Computed values

- CsAgC2 (P42/mmc): DFT (PBEsol) (remark: without LO-TO splitting) highest Γ-point phonon frequency 1983 1/cm [experimental value: highest zone-centre phonon 1965 cm⁻¹ (powder, Raman)]
- CdMg3Se3Te (R3m): SevenNet-l3i5 (machine-learned potential) (remark: without LO-TO splitting) highest Γ-point phonon frequency 274 1/cm
- Cu2GaAlSeS3 (P1): PET-OMAD-S+D3(BJ) (machine-learned potential) (remark: without LO-TO splitting) highest Γ-point phonon frequency 444 1/cm
- pyrite-type PtSb2 (Pa-3): DFT-LDA (remark: without LO-TO splitting) highest Γ-point phonon frequency 200 1/cm [experimental value: highest zone-centre phonon 202 cm⁻¹ (single crystal, 295 K, far-infrared reflectivity)]
- V3PtN (Pm-3m): r2SCAN meta-GGA (remark: without LO-TO splitting) highest Γ-point phonon frequency 710 1/cm
- ordered ZnS0.5Te0.5 (P3m1), +1% uniaxial strain along [11-20]: DFT (PBEsol) (remark: without LO-TO splitting) highest Γ-point phonon frequency 323 1/cm
- Zn2SiGeSe6 (R3), -0.75% uniaxial strain along [0001]: rVV10 (remark: without LO-TO splitting) highest Γ-point phonon frequency 320 1/cm
- Ag2MgI4 (P-42m): GFN1-xTB (tight binding) (remark: without LO-TO splitting) highest Γ-point phonon frequency 261 1/cm
- PtPd3 (Cmmm): DFT-LDA (remark: without LO-TO splitting) highest Γ-point phonon frequency 243 1/cm
- CdHf3N4 (Pm-3m): DFT (PBEsol) (remark: without LO-TO splitting) highest Γ-point phonon frequency 560 1/cm
- Pb2HgZn3Te6 (P3m1): r2SCAN meta-GGA (remark: without LO-TO splitting) highest Γ-point phonon frequency 173 1/cm
- BaAu2P4 (Fddd), +2% biaxial strain in the (010) plane, other dimensions held: PET-MAD-S 1.6 (machine-learned potential) (remark: without LO-TO splitting) highest Γ-point phonon frequency 439 1/cm
- Cd2MnS3 (P63mc), +3% biaxial strain in the (11-20) plane, other dimensions held: HSE06 hybrid DFT (remark: not the ground state; without LO-TO splitting) highest Γ-point phonon frequency 303 1/cm
- AgTi4 (I4/mmm), +3% shear strain between [100] and [001]: DFT (PBEsol) (remark: without LO-TO splitting) highest Γ-point phonon frequency 262 1/cm
- In4HfO8 (C2/m): HSE06 hybrid DFT (remark: without LO-TO splitting) highest Γ-point phonon frequency 747 1/cm
- Sb4AlNAs4 (I-4): PET-OMAD-S (machine-learned potential) (remark: without LO-TO splitting) highest Γ-point phonon frequency 376 1/cm